DFT results

| Crystal | Space group | Case | experiment | Functional | Cell volume per atom [A^3/atom] |
|---|---|---|---|---|---|
| EuMoN3 | Pm-3m | - | - | PBE | 12.6 |
| AgCs2I6Sc | #225 | - | - | r2SCAN+rVV10 | 40.3 |
| ordered BaHf0.5Zr0.5O3 | #123 | - | - | r²SCAN | 14.7 |
| Ag2CaF8 | #97 | - | - | r²SCAN | 14.5 |
| Ga2Rh3SiTi3 | #189 | - | - | r²SCAN | 14.7 |
| Pd6CuZn2Tl | P4/nmm | - | - | r²SCAN | 14.8 |
| F4Li2Mn | #139 | - | - | r2SCAN+U | 10.7 |
| F8N4S8 | #82 | - | - | r2SCAN+D4 | 16.8 |
| As4Cu3La3 | #220 | - | - | r2SCAN+rVV10 | 20.7 |
| BaCu2KTe4 | #107 | - | - | r²SCAN | 29.5 |
| LiRuSbTi | #216 | - | - | r²SCAN | 15.2 |
| AsLiMn | #129 | - | volume 18.72 Å³/atom (diffraction) | PBE | 17.5 |
| BrGeN | #29 | - | - | r2SCAN+rVV10 | 21.0 |
| 211 MAX phase AlCNb2 | - | - | - | r²SCAN | 14.6 |
| Gd5Pb3 | P63/mcm | - | - | r²SCAN | 30.6 |
| Bi2O3 | #12 | - | Bi2O3 (P-421c): volume 16.91 Å³/atom (diffraction) | r2SCAN+rVV10 | 18.0 |
| F6LiScSr | #150 | - | - | r²SCAN | 14.0 |
| Li2HgO2 | I4/mmm | - | - | HSE06 | 14.2 |
| F4FeLi | #65 | - | - | PBE0 | 11.1 |
| ζ-C3Ta4 | - | - | - | r2SCAN+rVV10 | 12.2 |
| Cl6CrK2 | #139 | - | - | r2SCAN+U | 25.4 |
| BaCo3H2O10V2 | #166 | - | volume 11.82 Å³/atom (298 K, diffraction) | r2SCAN+U | 11.8 |
| rock-salt RbI | Fm-3m | - | volume 49.21 Å³/atom (diffraction) | rev-vdW-DF2 | 49.0 |
| KBaZn2P2 | P63/mmc | no spin | - | r²SCAN | 24.4 |
| PdPtI4 | C2/c | - | - | HSE06+D3 | 30.2 |
| KVCl3 | P63/mmc | - | - | PBE+U | 26.7 |
| C4Ga3Ta5Ti2 | #166 | - | - | r²SCAN | 13.7 |
| ordered Si3I3.5Br3.5 | #1 | - | - | r2SCAN+D4 | 37.5 |
| K2P2Pd | #63 | - | volume 26.05 Å³/atom (diffraction) | HSEsol | 25.8 |
| Ba2K2O9Te2 | #164 | - | - | r²SCAN | 15.1 |
| CsCl-type YTl | Pm-3m | no spin | YTl (Pm-3m): volume 26.39 Å³/atom (diffraction) | r²SCAN | 27.0 |
| Ag2Cs2Se4Ti | #132 | - | - | PBE | 31.9 |